DFT results

Compound; Theory; Result; experiment
antifluorite Na2Se; vdW-DF3-opt2; average volume per atom 26 Å³/atom; volume = 26.31 Å³/atom (diffraction)
rock-salt HfN; HSEsol; "effective isotropic shear modulus μ 179 GPa; E (polycrystalline average) 448 GPa; ν_iso 0.254; C11 662 GPa; C12 123 GPa; C13 123 GPa"; shear modulus = 141 GPa (isotropic average), Young's modulus = 420 GPa (ceramic, 298 K, 5% porosity), Poisson's ratio = 0.28 (sound velocity), C11 = 679 GPa (295 K, neutron scattering), C12 = 119 GPa (295 K, neutron scattering)